Simulation summary

GGA-PBEsol run on orthorhombic CsRbPdIBr5 (Imm2), sheared by +4.5% between the [010] and [100] axes finished: E_strained − E_unstrained = 1.384 meV atom⁻¹, shear stress = 0.301 GPa
PBE+D3(BJ) run on rhombohedral PbHgTe2 (R3m), +3.6% biaxial strain in (0001), no Poisson relaxation finished: calculated band-gap energy = 0.40 eV
MACE-MPA-0 (machine-learned potential) run on Hg6Si2O7 (C2/m), +2% biaxial strain in the (010) plane finished: mean atomic volume = 18.3 Å3/atom [lab value: unstrained Hg6Si2O7 (C2/m): volume = 16.74 Å³/atom (diffraction)]
PBE+D3(BJ) run on trigonal ZrSnS2Se2 (P3m1) finished: mean atomic volume = 23.6 Å3/atom
PBE+U run on orthorhombic K5MnF9 (Pmc2_1) finished: magnetic moment per atom = 0.20 Bohr magnetons per atom
GGA-PBE run on hexagonal Co5Cu (P-6m2), +3% biaxial strain in (0001), no Poisson relaxation finished: magnetic moment per atom = 1.36 Bohr magnetons per atom
r²SCAN run on alpha-Ti, biaxially strained by -2.4% in the (0001) plane finished: average DOS within approximately ±0.2 eV of the Fermi level = 0.881 states/eV per atom, average Fermi velocity = 3.088 10⁵ m/s, E_strained − E_unstrained = 14.60 meV atom⁻¹, half-trace of the in-plane stress tensor (compression negative) = -5.692 GPa
revPBE run on α-NaAlO2, +1% uniaxial deformation along [1-100], cell otherwise fixed finished: calculated band-gap energy = 4.77 eV
GGA-PBE run on orthorhombic GeSnO3 (Amm2) (remark: without LO-TO splitting) finished: top zone-centre optical mode = 658 cm^-1
GGA-PBE run on tetragonal CoNi4Si10 (I4/mmm), +1% biaxial strain in (001), no Poisson relaxation finished: calculated band-gap energy = 0.00 eV
MACE-MPA-0 (machine-learned potential) run on monoclinic Cu2InGaO4 (P2/m) (remark: without LO-TO splitting) finished: top zone-centre optical mode = 626 cm^-1
GGA-PBE run on trigonal In3GaN3As (P3m1), biaxially strained by +2% in the (11-20) plane finished: E_strained − E_unstrained = 5.526 meV atom⁻¹, half-trace of the in-plane stress tensor (compression negative) = 2.874 GPa
PET-OMat-S (machine-learned potential) run on rhombohedral ZrTa6C7 (R-3m), biaxially strained by -1.5% in the (0001) plane finished: mean atomic volume = 11.2 Å3/atom
GGA-PBEsol run on ferberite (FeWO4), -2% axial strain in the [001] direction finished: magnetic moment per atom = 0.67 Bohr magnetons per atom
GGA-PBE run on α-PbO2-type SnO2 (Pbcn) finished: wavenumber of the lowest-lying optical phonon at the Brillouin zone centre (negative if imaginary) = 134.4 cm^-1
GGA-PBEsol run on rhombohedral InAlBi2 (R3m), lattice fixed to that of InAlSb2 finished: B0 = 58 GPa
PET-OMAD-S (machine-learned potential) run on Pt3Cd3In2 (Pmm2) finished: G_Hill = 27.05 GPa, aggregate Young's modulus Y (VRH) = 75.48 GPa
GGA-PBEsol run on rock salt ErP finished: a = 5.540 Å, D_calc = 7.742 g/cm³, mean nearest-neighbour (NN) spacing = 2.770 Å [lab value: a = 5.595 Å, density = 7.472 g/cm³ (X-ray)]
GGA-PBEsol run on B1 ZrN, +3% axial strain in the [001] direction finished: D(EF) = 0.338 states/eV per atom, average Fermi velocity = 9.954 10⁵ m/s, E_strained − E_unstrained = 15.68 meV atom⁻¹, σ (uniaxial, tension positive) = 13.87 GPa
r²SCAN run on Li3Ni4SnO8 (P-1) finished: maximum spin magnetic moment on a single atom = 1.650 Bohr magnetons
GGA-PBEsol run on orthorhombic Sb2O3 (Fdd2), lattice fixed to that of Au2O3 finished: electron band mass = 0.24 mₑ
GGA-PBE run on tetragonal LaCuOSe (P4/nmm), biaxially strained by -1% in the (001) plane finished: static dielectric constant κ = 21.6
r²SCAN run on orthorhombic Ti2N2O (Cmc2_1), -3% biaxial strain in (100), no Poisson relaxation finished: calculated band-gap energy = 2.55 eV
GGA-PBE run on tetragonal SrPd2Ga2 (I4/mmm) (remark: without LO-TO splitting) finished: top zone-centre optical mode = 194 cm^-1
GGA-PBE run on GeInSbSe4 (I-4m2) finished: average DOS within approximately ±0.2 eV of the Fermi level = 0.250 states/eV per atom
GGA-PBE run on orthorhombic SnMoO4 (Cmmm), biaxially strained by +1% in the (001) plane finished: average DOS within approximately ±0.2 eV of the Fermi level = 0.314 states/eV per atom, spin polarisation near the Fermi level = 86.81 %, maximum spin magnetic moment on a single atom = 1.678 Bohr magnetons, E_strained − E_unstrained = 1.872 meV atom⁻¹, half-trace of the in-plane stress tensor (compression negative) = 2.800 GPa
GGA-PBE run on AuCu3-type YIn3 (Pm-3m) finished: ΔEf = -0.43 eV per atom
PET-OMat-S (machine-learned potential) run on CsPbBr2I (P4/mmm), +1.6% biaxial strain in the (100) plane finished: wavenumber of the lowest-lying optical phonon at the Brillouin zone centre (negative if imaginary) = -27.86 cm^-1
PET-OMAD-S (machine-learned potential) run on monoclinic Ru2GeSi (P2_1), -0.8% axial strain in the [001] direction finished: mean atomic volume = 13.4 Å3/atom
DFT-LDA run on hexagonal Nb2S3Se (P-6m2) (remark: doubtful: it includes the strain energy of another functional's geometry) finished: ΔEf = -1.15 eV per atom
AM05 run on hexagonal Ca3FeN3 (P6_3/m), biaxially strained by +0.5% in the (0001) plane finished: average DOS within approximately ±0.4 eV of the Fermi level = 0.329 states/eV per atom, maximum spin magnetic moment on a single atom = 1.729 Bohr magnetons
GGA-PBE run on Mg2HfSnO6 (R3) (remark: without LO-TO splitting) finished: top zone-centre optical mode = 694 cm^-1